Simulation summary

## TiMoS₃Se [P3m1], neutral vacancy on the titanium sublattice, 24-atom host supercell
r²SCAN+D3(BJ) results
remark: doubtful
electronic DOS in a window of about ±0.4 eV centered on the Fermi energy: 0.083 states/eV per atom

## BiScSb₂Se₂Te₄ [Pm]
SevenNet-0 (machine-learned potential) results
bulk elastic modulus: 12 GPa

## Ca₂PtZn [Amm2], (010) facet, 6.3 Å thick film
GGA-PBE results
nearest-neighbor distance averaged over all atoms: 2.756 angstrom
slab thickness between the outermost nuclei: 4.851 angstrom
shortest interatomic contact: 2.534 angstrom

## MoNbTe₄ [P-6m2], iron-for-molybdenum substitution, 1 out of 4
r²SCAN results
remark: doubtful: it includes the strain energy of another functional's geometry
energy of substitution: 1.58 eV

## 9R lithium metal [R-3m]
GGA-PBEsol results
volume per atom: 20.1 Å³/atom
experiment: volume = 21.06 Å³/atom (20 K, diffraction)

## NaAg₂In₃S₆ [C2/m]
GGA-PBEsol results
hole conductivity effective mass (directional harmonic mean): 0.431 m_0
VRH shear modulus G: 26.49 GPa
E_VRH: 70.48 GPa
frequency of the highest optical mode at Γ in the computed cell: 280.8 cm⁻¹
energy of mixing ΔE_mix (reference states: NaInS₂ and AgInS₂, both in space group R-3m): -0.208 meV atom⁻¹
Poisson's ratio (Voigt–Reuss–Hill average): 0.331

## NaHg₂ [P6/mmm], (10-10) facet, 9.0 Å thick film
GGA-PBE results
electronic DOS in a window of about ±0.2 eV centered on the Fermi energy: 0.353 states/eV per atom

## calcium fluoride (CaF₂) [Fm-3m]
revPBE results
volume per atom: 14.4 Å³/atom
experiment: volume = 13.50 Å³/atom (100 K, diffraction)

## rock salt potassium chloride, (001) facet, 9.4 Å thick film
GGA-PBEsol results
CBM depth below vacuum: 1.22 eV
experiment: KCl (Fm-3m): electron affinity = 0.38 eV (single crystal, additively coloured crystal with K colloids, 300-450 C, assuming metal work function 2.2 eV, electronic conductivity temperature dependence)

## TaNbN₂ [P-6m2], (11-20) facet, 8.8 Å thick film
PET-OMat-S (machine-learned potential) results
surface energy γ: 2.67 J/m²

## MgScAlO₄ [R3m]
rigid-ion Morse (force field) results
volume per atom: 10.8 Å³/atom

## cubic lithium antimonide, neutral vacancy on the lithium sublattice (next to 8 Li), supercell size: 32 atoms, chemical potential limit: Li-rich
SevenNet-0 (machine-learned potential) results
E_f: 0.59 eV

## ZrTaCN [R3m], (11-20) facet, 9.6 Å thick film
PET-OMat-S (machine-learned potential) results
surface energy γ: 2.53 J/m²

## lanthanum disilicide (LaSi₂) [Fddd]
MACE-MPA-0 (machine-learned potential) results
volume per atom: 21.4 Å³/atom

## CoFe [Pm-3m], (110) facet, 5.9 Å thick film
GGA-PBEsol results
nearest-neighbor distance averaged over all atoms: 2.387 angstrom
slab thickness between the outermost nuclei: 3.990 angstrom
shortest interatomic contact: 2.351 angstrom

## HfZr2CN2 [Immm], (001) surface, 19.6 Å film
SevenNet-l3i5 (machine-learned potential) results
surface energy γ: 1.72 J/m²

## In3AlSe4 [P3m1]
B3LYP results
calculated E_gap: 1.87 eV

## FeCoO₄ [P2/m], two-dimensional crystal, N = 2 layers
PBE+D3(BJ) results
energy of cleavage: 0.29 J/m²

## W₂Mo₂Se₇Te [P3m1], neutral vacancy on the tungsten sublattice (site 2 of 2), relative to the pure elements, supercell of 36 atoms
DFT-LDA results
remark: doubtful: it includes the strain energy of another functional's geometry
E_f: 5.02 eV

## Ga₅PAs₄ [Cm], antimony-for-arsenic substitution (site 3 of 4), 1 out of 12
SevenNet-0 (machine-learned potential) results
energy of substitution: 0.57 eV

## Ga2Al3Sb5 [R3m], (11-20) surface, 4.4 Å film
SevenNet-0 (machine-learned potential) results
surface energy γ: 0.33 J/m²

## BaSrNBr [R3m], C substituting for N, 1 in 7
PBE0 results
calculated gap between the highest occupied and lowest unoccupied levels: 2.255 eV
total magnetic moment per cell: 1 μ_B
maximum site-projected spin moment: 0.626 μ_B

## MnBr2 [C2/m]
r²SCAN+rVV10 results
maximum site-projected spin moment: 4.494 μ_B
experiment: MnBr2 (CdI2 type, P-3m1): ordered moment = 5 μB (for Mn)

## MgYAg [P31m]
vdW-DF-C09 results
electronic DOS in a window of about ±0.4 eV centered on the Fermi energy: 0.862 states/eV per atom